1. As2 In3 P1 (#119): PBE bulk modulus 52 GPa
2. H₄NF phase I, +1% equibiaxial strain in (0001), other strain components zero: LDA mean distance to the nearest neighbour 1.150 Å, shortest distance from H to its first shell of neighbours 1.060 Å, longest distance from H to its first shell of neighbours 1.061 Å
3. CdHgSe2 (P-4m2): CHGNet 0.3.0 (machine-learned potential) elastic constant C44 2.55 GPa, Poisson's ratio (Hill average) 0.452, longitudinal speed of sound in a polycrystal 2.712 km/s, transverse speed of sound in a polycrystal 0.800 km/s, elastic Debye temperature 87.08 K
4. WTe₂ (tungsten telluride), isolated sheet, under an in-plane biaxial strain of +0.75%: HSE06@PBE (remark: doubtful: the step to a band edge, which was taken from another method's bands, may not hold here) computed band gap 1.51 eV
5. HfO2 (Pca21), +1.6% uniaxial strain along [100]: PBEsol volume 11.1 Å³/atom; vs expt.: unstrained HfO2 (P21/c): volume 11.53 Å³/atom (diffraction)
6. Co3 Ni1 Si4 (#146), +1.5% biaxial strain parallel to (0001): PBE lattice constant a 6.371 Å, lattice constant c 7.644 Å, density 6.448 g/cm³, mean distance to the nearest neighbour 2.339 Å, shortest distance from Ni to its first shell of neighbours 2.341 Å, longest distance from Ni to its first shell of neighbours 2.749 Å
7. h-boron nitride (#194), [11-20] axis strained uniaxially by -1.6%: rev-vdW-DF2 lattice constant c 6.541 Å, density 2.338 g/cm³, mean distance to the nearest neighbour 1.436 Å, shortest distance from N to its first shell of neighbours 1.436 Å, longest distance from N to its first shell of neighbours 1.448 Å, mean transverse strain 0.134 %; vs expt.: unstrained BN (hexagonal (h-BN), P63/mmc): a = 2.504, c = 6.666 Å; unstrained BN (hexagonal, P63/mmc): density 2.2 g/cm³
8. Al1 Ga1 In1 Sb3 (#156), uniaxially strained by +2.25% along [1-100], zero transverse strain: PBEsol mean distance to the nearest neighbour 2.695 Å, shortest distance from Sb to its first shell of neighbours 2.669 Å, longest distance from Sb to its first shell of neighbours 2.824 Å
9. Cd3 Se4 Zn1 (#215): PBE computed band gap 0.60 eV
10. Cu2ScGaO4 (P-3m1): SevenNet-l3i5 (machine-learned potential) volume 12.2 Å³/atom
11. Mo1 S8 Ta1 W2 (#156), [1-100] axis strained uniaxially by +3%: r2SCAN density of states within about 0.4 eV of the Fermi level 0.167 states/eV per atom
12. Br1 Cl2 Cs1 Sn1 (#123): GW (G0W0 from PBE) computed band gap 1.27 eV; vs expt.: Br1 Cl2 Cs1 Sn1 (alloy, Pm-3m): band gap 2.42 eV (diffuse reflectance)
13. C1 Li1 (#71): PBE hole mass (harmonic mean over directions) 1.866 m_e
14. La2 O6 Ru1 Ti1 (#225): LDA volume 11.7 Å³/atom
15. Cd1 Mg1 O4 Zn2 (#160): SevenNet-0 (machine-learned potential) energy of formation -1.62 eV/atom
16. Ba1 Fe1 H6 Sr1 (#216): SevenNet-0 (machine-learned potential) volume 13.0 Å³/atom